PET-MAD-S 1.6 (machine-learned potential) run on hexagonal gallium mononitride finished: shear modulus (Hill average) = 109.4 GPa, Young's modulus (Hill average) = 275.1 GPa, elastic constant C11 = 348.1 GPa, elastic constant C12 = 126.2 GPa, elastic constant C13 = 91.92 GPa, elastic constant C33 = 381.6 GPa [experimental value: shear modulus 120 GPa (isotropic average), Young's modulus 305 GPa (hexagonal, Voigt average of measured single-crystal stiffnesses), C11 390 GPa (wurtzite), C12 145 GPa (wurtzite), C13 106 GPa (single crystal, 300 K), C33 387 GPa (wurtzite, 300 K)]
PBEsol run on SrLaLiSTe2 (Cmcm) finished: mean electron effective mass = 0.44 electron masses
r2SCAN run on NbMoCN (#164), superlattice, 2/2 stacking finished: volume = 11 Å³ per atom
HLE16 run on Mg2Zn2SSe3 (#8) finished: mean electron effective mass = 0.24 electron masses
HSE06 run on orthorhombic ruthenium diboride finished: density of states within about 0.4 eV of the Fermi level = 0.137 states/eV per atom
PBEsol+DMFT run on Cr3Ge (#194) finished: largest lasting moment of a d shell in the paramagnet = 0.317 μB, largest instantaneous moment of a d shell = 1.957 μB, mass enhancement of the quasiparticles = 1.366
AM05 run on La2CoNi (P-3m1), 1 + 1 superlattice (remark: doubtful: it includes the strain energy of another functional's geometry) finished: formation energy = -0.1 eV per atom
PBEsol run on Sc2AgMg (#63) finished: density of states within about 0.4 eV of the Fermi level = 0.971 states/eV per atom
r²SCAN+D3(BJ) run on AlGaTe2 (P4/mmm), 1 + 1 superlattice finished: formation energy = -0.3 eV per atom
HSE06 run on CoPdPt6Si2Ge2 (#6), superlattice, 1/1 stacking finished: density of states within about 0.4 eV of the Fermi level = 0.203 states/eV per atom
optB88-vdW run on YLu (#187), superlattice, 1/1 stacking (remark: doubtful: it includes the strain energy of another functional's geometry) finished: formation energy = 0.0 eV per atom
sX-LDA run on NiAs-type aluminium arsenide (#194) finished: volume = 17 Å³ per atom [experimental value: AlAs (F-43m): volume 22.67 Å³/atom (diffraction)]